First-principles data

| Formula | Space group | Case | Method | Result | lab value |
|---|---|---|---|---|---|
| MgO | - | sheet | DFT-LDA | ionization potential 5.3 eV | - |
| Bi₂Sb₂S₃Se₃ | R3m | - | r2SCAN+D3(BJ) | volume per atom 27 Å³/atom | - |
| Hf₄ZrS₂Se₈ | P-3m1 | - | PET-OMAD-S+D3(BJ) (machine-learned potential) | volume per atom 22 Å³/atom | - |
| SnGa₄Se₇ | Pc | under uniaxial strain of -1% in the [001] direction | DFT (r2SCAN) | strain energy 0.557 meV atom⁻¹; uniaxial stress (tension positive) -0.548 GPa | - |
| B20 MnSi | P213 | +3% uniaxial strain along [110], other dimensions held | DFT (PBE) | average nearest-neighbor distance 2.306 Å; minimum first-shell distance around Si 2.289 Å; distance from Si to its farthest first-shell neighbor 2.883 Å | - |
| KInP₂S₇ | C2 | -3% (010) biaxial strain | DFT (r2SCAN) | lattice parameter a 8.528 Å; lattice parameter b 10.25 Å; unit-cell parameter c 6.236 Å; D_calc 2.716 g/cm³; average nearest-neighbor distance 2.189 Å; minimum first-shell distance around P 1.996 Å | KInP2S7 (C2): a = 8.751, b = 9.969 Å (X-ray diffraction, on the paper's own axes); unstrained KInP2S7 (phase not stated): density = 2.686 g/cm³ (single crystal, calculated from X-ray cell) |
| ReSSe | - | sheet, on the lattice of WSSe | DFT-LDA | DOS(E_F) 1.188 states/eV per atom | - |
| ZnHfO3 | R3c | - | SevenNet-0 (machine-learned potential) | formation enthalpy -2.7 eV/atom | - |
| Cd2AsCl | P3m1 | at 4.5 GPa | hybrid DFT (HSE06) | calculated E_g 0.0 eV | - |
| Sc₃Zn₂InO₈ | Cm | - | DFT (PBE) | harmonic mean of the directional hole effective masses 1.047 m_0 | - |
| SiSn | P6₃/mmc | - | PET-OMAD-S (machine-learned potential) | bulk elastic modulus 57 GPa | - |
| rock-salt PbTe | Fm-3m | - | GFN1-xTB (tight binding) | volume per atom 30 Å³/atom | volume = 33.60 Å³/atom (diffraction) |
| C15 CaAl2 | Fd-3m | +2% biaxial strain in the (001) plane | DFT (PBEsol) | D_calc 2.423 g/cm³; average nearest-neighbor distance 2.974 Å; minimum first-shell distance around Ca 3.279 Å; distance from Ca to its farthest first-shell neighbor 3.473 Å; out-of-plane strain ε_⊥ for the (001) orientation -0.875 % | unstrained CaAl2 (Fd-3m): density = 2.405 g/cm³ (X-ray density) |
| WC-type chromium monocarbide | P-6m2 | -3% (0001) biaxial strain | DFT (PBEsol) | volume per atom 8 Å³/atom | - |
| fluorite-type Al₂Cu | - | - | EAM (force field) | volume per atom 17 Å³/atom | Al2Cu (I4/mcm): volume = 14.96 Å³/atom (diffraction) |
| ZrP2S6 | Fdd2 | - | DFT (PBEsol) | volume per atom 27 Å³/atom | - |